DFT results

- double perovskite Ba₂YSbO₆: evGW0@r2SCAN onset energy of strong light absorption (abs. coeff. 10/μm) 7.359 eV, power reflection coefficient at 589 nm 9.484 %, real refractive index (589 nm) 1.890, extinction coefficient k at 589 nm 0.000, real refractive index (193 nm) 2.250, extinction coefficient k at 193 nm 0.000
- SiGe₂C (No. 156): r2SCAN meta-GGA (remark: doubtful: it includes the strain energy of another functional's geometry) formation energy 0.98 eV/atom
- MgSnZn₂O₄ (No. 10): r2SCAN meta-GGA (remark: doubtful) hole effective mass mh* harmonically averaged over directions 0.947 m0
- Y₂ScBiS₆ (No. 12), lattice fixed to that of Y₂LuScS₆: DFT (PBEsol) (remark: doubtful: the gap is so narrow that the bands may be inverted) effective mass of electrons 0.33 m0
- mercury selenide (No. 194): DFT (PBEsol) (remark: doubtful) extinction coefficient k at 589 nm 1.134
- Ti₂InN MAX phase, +0.8% (101̄0) biaxial strain: r2SCAN meta-GGA mean density of states in a window of roughly ±0.2 eV centred on EF 0.532 states/eV per atom, total energy per atom referenced to zero strain 1.596 meV/atom, mean biaxial stress (tension positive) 2.442 GPa
- C₅H₄N₂O₃Te₂ (No. 2): r2SCAN+D3(BJ) atomic volume 13.7 Å³ per atom
- C12H10Cl2HgN2O4 (P-1), at 0.5 GPa: r2SCAN+D3(BJ) a 3.714 Å, unit-cell parameter b 6.397 Å, c-axis length 14.29 Å, theoretical density 2.600 g cm⁻³, mean NN distance 1.268 Å, shortest N–X distance (X in the first shell) 1.328 Å; vs observed: C12H10Cl2HgN2O4 (P-1): a = 3.83, b = 6.563, c = 14.583 Å (single crystal, 298 K, single-crystal X-ray diffraction, on the paper's own axes)
- TiWCo5CuAl4 (Pmmm): r2SCAN meta-GGA mean density of states in a window of roughly ±0.4 eV centred on EF 0.421 states/eV per atom, electron spin polarization in an energy window around EF 29.15 %, maximum atom-resolved spin moment 0.970 μB
- C8H6N2O2S4 (P-1), at 1.5 GPa: r2SCAN+D3(BJ) effective mass of electrons 0.79 m0
- Ta₄Ir₅P₅ (No. 82): r2SCAN meta-GGA atomic volume 17.9 Å³ per atom
- Ni₃AuSn₂ (No. 156): vdW-DF-cx (remark: doubtful: it includes the strain energy of another functional's geometry) E − E(P6/mmm order, 67% unlike pairs) -23.84 meV/atom
- Hf2Sn3S4Se6 (P3m1), +1.5% biaxial strain in the (0001) plane, other dimensions held: r2SCAN+D3(BJ) calculated direct band gap 1.423 eV
- CuAlSiTe₄ (No. 82): MACE-MPA-0 (machine-learned potential) bulk elastic modulus 33 GPa
- Cu2NbVO6 (R3), -4.5% uniaxial strain along [0001]: DFT (PBEsol) atomic volume 10.1 Å³ per atom
- Ga3AlTeSe3 (P3m1), +1.5% biaxial strain in the (0001) plane: HSE06+D3 calculated direct band gap 1.075 eV, total energy per atom referenced to zero strain 3.717 meV/atom, mean biaxial stress (tension positive) 1.564 GPa
- Co₃NiGe₄ (No. 6): BEEF-vdW calculated E_gap 0.00 eV
- tungsten diphosphide (No. 140): r2SCAN meta-GGA calculated E_gap 0.00 eV; vs observed: WP2 (Cmc21): band gap 0 eV (a metal, no gap)
- TaRh5 (Cmmm): DFT (PBEsol) θD from the mean sound velocity 467.2 K
- La3FeAl2O9 (Cmmm): AM05 mean density of states in a window of roughly ±0.4 eV centred on EF 0.186 states/eV per atom, electron spin polarization in an energy window around EF -38.17 %, maximum atom-resolved spin moment 3.403 μB
- IrNiSi₄ (No. 166), +1.6% strain along [0001], no Poisson relaxation: WC mean density of states in a window of roughly ±0.2 eV centred on EF 0.224 states/eV per atom
- Ag3MnF7 (Cm): PET-OMat-S (machine-learned potential) lowest optical-branch frequency at the BZ center (negative for an imaginary mode) 38.07 cm^-1
- Ti4GeN2 (Cmcm): DFT (PBEsol) formation energy -1.45 eV/atom
- Gd₂CN₂O₂ (No. 164), -0.8% (0001) biaxial strain: SevenNet-l3i5 (machine-learned potential) total energy per atom referenced to zero strain 1.091 meV/atom, mean biaxial stress (tension positive) -1.494 GPa